{"compound": "TaNbO5", "space_group": "P21/m", "system": "+2.4% uniaxial strain along [010], other dimensions held", "method": "PBE", "average nearest-neighbor distance ⟨d_NN⟩ [angstrom]": 1.952, "d_min(O–first shell) [angstrom]": 1.888, "longest O–neighbour distance in the first coordination sphere [angstrom]": 2.176}
{"compound": "Al₄PAs₂Sb", "space_group": "Amm2", "method": "GFN1-xTB (tight binding)", "atomic volume [Å³ per atom]": 22.4}
{"compound": "zinc-blende SiGe", "space_group": "F-43m", "method": "HSE06@PBE", "theoretical bandgap energy [eV]": 1.13, "measured": "Si0.5Ge0.5 (alloy, amorphous): optical gap = 1.45 eV (film, hydrogenated a-Si,Ge:H, about 50 at.% Ge, glow discharge, Tauc plot)"}
{"compound": "WO3", "space_group": "Pm-3m", "method": "PET-OMAD-S (machine-learned potential)", "atomic volume [Å³ per atom]": 13.8, "measured": "WO3 (P21/c): volume = 13.22 Å³/atom (diffraction)"}
{"compound": "Mg₂GePBr₃", "space_group": "P4/mmm", "system": "in the Mg₂SnPBr₃ lattice", "method": "PBEsol", "remark": "doubtful", "density of states N(E) averaged over approximately E_F ± 0.2 eV [states/eV per atom]": 0.117}
{"compound": "α-magnesium chloride", "space_group": "R3̄m", "system": "+1% (0001) biaxial strain", "method": "PBE+D3(BJ)", "strain-induced change in total energy [meV per atom]": 1.109, "mean in-plane stress σ_∥ (positive = tensile) [GPa]": 0.834}
{"compound": "scandium indium nitride (ScIn₃N₄)", "space_group": "Pm3̄m", "system": "uniaxial strain ∥ [111]: +1.2%", "method": "PET-MAD-S 1.6 (machine-learned potential)", "remark": "without LO-TO splitting", "maximum zone-center phonon frequency (no LO-TO splitting) [cm-1]": 497}
{"compound": "rock-salt NbC", "space_group": "Fm-3m", "method": "PBEsol", "density of states N(E) averaged over approximately E_F ± 0.2 eV [states/eV per atom]": 0.360, "Fermi-surface average of v_F [10⁵ m/s]": 8.203, "shear modulus (VRH average) [GPa]": 222.4, "Hill Young's modulus E_H [GPa]": 542.2, "C11 [GPa]": 721.8, "C12 [GPa]": 121.9, "measured": "shear modulus = 188 GPa (B1, 300 K), Young's modulus = 455 GPa (nanoindentation), C11 = 620 GPa (rock salt, single crystal), C12 = 200 GPa (rock salt, single crystal)"}
{"compound": "h-boron nitride", "system": "applied [11̄00]–[112̄0] shear of +3.38%", "method": "rev-vdW-DF2", "average nearest-neighbor distance ⟨d_NN⟩ [angstrom]": 1.437, "d_min(N–first shell) [angstrom]": 1.437, "longest N–neighbour distance in the first coordination sphere [angstrom]": 1.462}
{"compound": "vanadium gallium aluminum boride (V₄GaAlB₄)", "space_group": "Cmmm", "system": "in the Mn₄GaAlB₄ lattice", "method": "PBEsol", "average nearest-neighbor distance ⟨d_NN⟩ [angstrom]": 1.995, "mean distance d_avg of the 6 nearest atoms from the V site [angstrom]": 2.139}
{"compound": "zirconium tantalum carbide (ZrTaC₂)", "space_group": "Fd3̄m", "method": "PBE", "ΔE_f [eV/atom]": -0.83}
{"compound": "Au2PbS3", "space_group": "Cc", "system": "-0.5% uniaxial strain along [010]", "method": "PBE", "CBM effective mass [m_0]": 0.35}
{"compound": "Ag₆STeI₂", "space_group": "C2", "method": "PET-MAD-S 1.6 (machine-learned potential)", "atomic volume [Å³ per atom]": 26.1}
{"compound": "Na₂Si₂Se₅", "space_group": "Cmcm", "system": "(100) in-plane biaxial strain of -2.25%, no out-of-plane cell relaxation", "method": "PBEsol", "direction-averaged hole mass m_h (harmonic mean) [m_0]": 0.729, "strain-induced change in total energy [meV per atom]": 4.374, "mean in-plane stress σ_∥ (positive = tensile) [GPa]": -1.032}
{"compound": "GeTiO₄", "space_group": "P6₃", "method": "HSE06", "theoretical bandgap energy [eV]": 6.08}
{"compound": "moganite (SiO2)", "space_group": "C2/c", "system": "+1% uniaxial strain along [001]", "method": "PET-OMat-S (machine-learned potential)", "atomic volume [Å³ per atom]": 13.8, "measured": "unstrained SiO2 (C2/c): volume = 12.67 Å³/atom (298 K, diffraction)"}